In2GeS4 in I-4m2, tetragonal / r²SCAN / length of lattice vector a 5.410 Å / c lattice constant 10.34 Å / D_calc 4.727 g cm⁻³ / average distance from each atom to its closest neighbor 2.551 Å / shortest center-to-vertex distance in the Ge coordination polyhedron 2.611 Å / maximum first-shell bond length around germanium 2.705 Å
CoSr2O2Cl2 in I4/mmm, tetragonal / r2SCAN+rVV10 / volume per atom 17 Å^3/atom
NbTi2SiGe5 in C2, monoclinic / rev-vdW-DF2 / DOS within ~0.2 eV of EF 0.340 states/eV per atom
ordered InP0.25Sb0.75 in I-42m, tetragonal / PBEsol / Hill shear modulus 22.75 GPa / Young's modulus (Voigt–Reuss–Hill average) 58.88 GPa / c11 68.05 GPa / c12 37.41 GPa / c13 37.60 GPa / c33 67.57 GPa
YWO4 in Cmmm / SevenNet-l3i5 (machine-learned potential) / Hill shear modulus 64.17 GPa / Young's modulus (Voigt–Reuss–Hill average) 170.6 GPa / ν (Hill average) 0.329 / speed of sound (longitudinal, polycrystalline) 6.072 km s⁻¹ / transverse acoustic velocity vT in polycrystalline form 3.066 km s⁻¹ / θD^el 428.2 K
MoTi2Ge6 in C222, orthorhombic, +0.5% biaxial strain in the (001) plane / r²SCAN / length of lattice vector a 4.915 Å / b 8.531 Å / c lattice constant 6.698 Å / D_calc 7.420 g cm⁻³ / average distance from each atom to its closest neighbor 2.635 Å / shortest center-to-vertex distance in the Mo coordination polyhedron 2.649 Å
SnAg3 in Imm2, orthorhombic / SCAN (remark: doubtful: it includes the strain energy of another functional's geometry) / ΔEf 0.1 eV per atom; vs experimental value: SnAg3 (Pmmn): formation enthalpy = -18.8 kJ/mol (extrapolated from measurements at 327 to 427 K, at 298 K, by electromotive force measurements)
Sc3PSe2 in C2/c / PBEsol / DOS within ~0.4 eV of EF 0.435 states/eV per atom